Calculations on Sr2BC2N2(CN) (#1) with DD-r2SCANH with spin-orbit coupling yield a computed band gap of 1.90 eV.

With r2SCAN+U, we obtain for Ba4Fe5O11 (#1) a mean atomic volume of 15.9 Å³ per atom.

Calculations on avogadrite (KBF4) (Pnma) with r2SCAN+rVV10 yield a crystal density of 2.70 g/cm^3, an energy above the convex hull of competing phases of -287 meV per atom and a cohesive energy of 5.08 eV per atom. As measured, it has a density of 2.505 g/cm³ (orthorhombic).

Calculations on Y2Pt2Pb (P4/mbm) with r2SCAN yield a shear modulus of 38 GPa and an E-modulus of 101 GPa.

With PBE, we obtain for Ni2Ta6C3S6 (#164) (compare: mixture) a V_atom (PBE) of 15.30 Å³ per atom and a ΔEf (PBE) of -0.811 eV per atom.

Calculations on Mn2FeMoO6 (#1) with r2SCAN+U yield a net spin moment of 0.60 μB/atom.

Calculations on TlTa(BO3)2 (P-3) with r2SCAN yield a crystal density of 5.31 g/cm^3, an energy above the convex hull of competing phases of 80 meV per atom and a cohesive energy of 6.42 eV per atom.

With r2SCAN, we obtain for CeRhPt2 (P3121) a net spin moment of 0.00 μB/atom.

With HSE06, we obtain for Ge2Sb2Te5 (#156) a computed band gap of 0.33 eV. As measured, Ge2Sb2Te5 (hexagonal) has an optical gap of 0.5 eV (degenerate p-type, Burstein-Moss shifted).

Calculations on CsNaCdO2 (#15) with r2SCAN yield a r2SCAN-calculated ε_inf of 3.65.

Calculations on CsAlF4 (I41/a) with r2SCAN yield a mean atomic volume of 19.8 Å³ per atom. In the lab, CsAlF4 (P-62m) shows a volume of 16.12 Å³/atom (diffraction).

With r2SCAN, we obtain for NiCr(PO4)2 (#12) an enthalpy of formation of -2.11 eV per atom.

With PBE, we obtain for VMnFe4Si2 (#141) a highest magnetic moment on any atom of 2.62 Bohr magnetons, a saturation magnetisation μ_0M_s of 0.52 T, an abs((N_↑ − N_↓)/(N_↑ + N_↓)) at EF of 93 % and a ferromagnetic stabilization energy relative to the lowest competing magnetic order of 99 meV per magnetic atom.

With HSE06, we obtain for RbBi2IF6 (Imm2) a computed band gap of 4.29 eV.

Calculations on Ca2PdBr2 (#164) with HSE06 yield a computed band gap of 0.90 eV.

Calculations on RbBeP (#31) with HSE06 yield a computed Eg^dir of 2.02 eV.